compound	symmetry	case	method	remark	top zone-centre optical mode [cm-1]	experimental value
SrTiO3 (strontium titanium oxide)	P4mm, no. 99	-	DFT (PBEsol)	without LO-TO splitting	546	SrTiO3 (cubic perovskite, Pm-3m): highest zone-centre phonon = 546 cm⁻¹ (earlier experimental reports)
Pb5C3Ge2	R3m, no. 160	-	PET-OMat-S (machine-learned potential)	without LO-TO splitting	495	-
wurtzite cadmium(II) selenide	-	uniaxial strain ∥ [11-20]: +1.5%	DFT (PBE)	without LO-TO splitting	174	-
ZrWC2	P-6m2, no. 187	+2% (0001) biaxial strain, out-of-plane dimension fixed	DFT (PBEsol)	without LO-TO splitting	661	-
Cd2AsBr	P3m1, no. 156	-	SevenNet-0 (machine-learned potential)	without LO-TO splitting	196	-
zinc-blende Sn0.5Ge0.5	-	under 3 GPa	DFT (PBE)	without LO-TO splitting	235	-
WC-type molybdenum mononitride	-	-	SevenNet-l3i5 (machine-learned potential)	without LO-TO splitting	367	-
InSbSeTe2	-	sheet	DFT (PBEsol)	without LO-TO splitting	182	-
MoAs (molybdenum monoarsenide)	I4_1md, no. 109	-	DFT (PBEsol)	without LO-TO splitting	294	-
GaAlNP	P3m1, no. 156	-	DFT (PBEsol)	without LO-TO splitting	543	-
tellurium-I	-	uniaxial strain ∥ [1-100]: +3%	r2SCAN+D3(BJ)	without LO-TO splitting	141	unstrained Te (crystalline tellurium (helical chains), P3121): highest zone-centre phonon = 144 cm⁻¹ (Raman spectroscopy)
ordered AlP0.6As0.4	I-4m2, no. 119	(110) in-plane biaxial strain of -1.5%	DFT (PBEsol)	without LO-TO splitting	455	-
ZrN	P63/mmc	-	DFT (PBE)	without LO-TO splitting	618	-
HfAl	P4/mmm	-	PET-MAD-S 1.6 (machine-learned potential)	without LO-TO splitting	291	-
ordered AlAs0.5Sb0.5	R3m, no. 160	-	DFT (PBE)	without LO-TO splitting	346	-
W2MoO9	P-3m1	-	MACE-MPA-0 (machine-learned potential)	without LO-TO splitting	998	-